Compound	Space group	Case	experiment	Method	Remark	Result
orthorhombic CuInTe2	Pmn2_1	(1 0 0)-oriented surface, 4.4 Å thick	bulk CuInTe2 (chalcopyrite, I-42d): band gap = 0.95 eV (298 K)	HISS+SOC	-	theoretical minimum direct energy gap 1.681 eV
GaAl4As4Sb	I-4m2	(100) surface, 8.2 Å film	-	DFT-HSE06	-	theoretical minimum direct energy gap 1.873 eV
monoclinic In8Te2Se3S3	Cm	-	-	HSE06+D3(BJ)	-	theoretical minimum direct energy gap 1.150 eV; hole effective mass (harmonic mean over directions) 0.290 m_e
trigonal Al2BPAs2	P3m1	(11-20)-oriented surface, 7.5 Å thick	-	HISS+SOC	-	theoretical minimum direct energy gap 1.699 eV
tetragonal Cd3SnSe4	I-42m	(1 0 0)-oriented surface, 12.5 Å thick	-	DFT-HSE06	-	theoretical minimum direct energy gap 1.165 eV
orthorhombic ordered Mg0.5Zn0.5Te	Pna2_1	(0 1 0)-oriented surface, 8.9 Å thick	-	DFT-HSE06	-	theoretical minimum direct energy gap 3.237 eV
orthorhombic ordered Mg0.5Cd0.5S	Pmmn	(0 1 0)-oriented surface, 10.6 Å thick	-	SCAN+rVV10	-	theoretical minimum direct energy gap 1.917 eV
CaAl2Si2-type BaMg2As2	-	(11-20)-oriented surface, 11.2 Å thick	-	HSE12s+SOC	-	theoretical minimum direct energy gap 1.688 eV
monoclinic TaMo3ReS10	Cm	-	-	r²SCAN+rVV10	doubtful: the gap is so narrow that the bands may be crossed or inverted	theoretical minimum direct energy gap 0.493 eV
monoclinic CuVO3	Cm	-	-	DFT-HSE06	-	theoretical minimum direct energy gap 2.163 eV
monoclinic ordered WSe0.5Te1.5	P2_1/m	-	-	DFT-HSE06	-	theoretical minimum direct energy gap 1.313 eV
orthorhombic CsCaBr3	Cmcm	(1 0 0)-oriented surface, 6.4 Å thick	-	HSE12s	-	theoretical minimum direct energy gap 4.194 eV
tetragonal CsIF	I4/mmm	(1 0 1)-oriented surface, 8.5 Å thick	-	HISS	-	theoretical minimum direct energy gap 3.364 eV
monoclinic Mg6S5Se	C2/m	(0 1 0)-oriented surface, 5.5 Å thick	-	HSE12s	-	theoretical minimum direct energy gap 1.561 eV
Y2NiZnO6	R-3	(11-20) surface, 10.9 Å film	-	HISS	-	theoretical minimum direct energy gap 2.686 eV
monoclinic AgBS2	P2_1	-	-	HISS	-	theoretical minimum direct energy gap 2.590 eV; hole effective mass (harmonic mean over directions) 1.367 m_e
ZnAlPS	-	film with its surfaces parallel to the (11-20) planes, film thickness ~13 Å, plane indexed on the ordered lattice	-	DFT-PBEsol	-	theoretical minimum direct energy gap 1.968 eV
Ga2AlN3	C2221	(110) surface, 12.7 Å film	Ga2AlN3 (alloy, P63mc): band gap = 4.09 eV (film, photoluminescence peak)	DFT (LDA)	-	theoretical minimum direct energy gap 0.230 eV
In4Se3S	Pm	sheet, 1 layer	-	rVV10	-	theoretical minimum direct energy gap 1.453 eV
monoclinic Sr2Bi2O2Te3	C2/m	(0 1 0)-oriented surface, 8.5 Å thick	-	r²SCAN+D4	-	theoretical minimum direct energy gap 1.185 eV
monoclinic HfZr2TiS8	Pm	-	-	HSE06+D3	-	theoretical minimum direct energy gap 1.579 eV
MgAuP	P3m1	(11-20) surface, 4.1 Å film	-	DFT-PBEsol	-	theoretical minimum direct energy gap 1.049 eV
Ba2SrS3	Immm	(010) surface, 9.3 Å film	-	HSEsol+SOC	-	theoretical minimum direct energy gap 3.064 eV
orthorhombic LaSO	Cmce	-	-	DFT-r2SCAN	-	theoretical minimum direct energy gap 2.397 eV
monoclinic KICl2	C2/c	(0 0 1)-oriented surface, 8.7 Å thick	-	sX-LDA	-	theoretical minimum direct energy gap 3.352 eV
NaLiBe2P2	P-3m1	(11-20) surface, 7.3 Å film	-	HSEsol	-	theoretical minimum direct energy gap 2.206 eV
monoclinic PbSnSTe	P2_1/m	(0 1 0)-oriented surface, 6.5 Å thick	-	DFT-HSE06	-	theoretical minimum direct energy gap 1.138 eV
orthorhombic ordered Hg0.2Zn0.8Te	Imm2	-	-	vdW-DF3-opt1	-	theoretical minimum direct energy gap 0.498 eV
monoclinic Ba3In2As4	C2/m	(1 1 0)-oriented surface, 12.5 Å thick	-	DFT-HSE06	-	theoretical minimum direct energy gap 1.293 eV
orthorhombic AuHS	Aem2	nanosheet, 3 ML	-	HSE06+D3	-	theoretical minimum direct energy gap 3.042 eV
anticotunnite Li2S	-	(0 1 0)-oriented surface, 3.8 Å thick	-	DFT-HSE06	-	theoretical minimum direct energy gap 3.507 eV
monoclinic In3GaAl2N6	C2	-	-	MS0	-	theoretical minimum direct energy gap 1.334 eV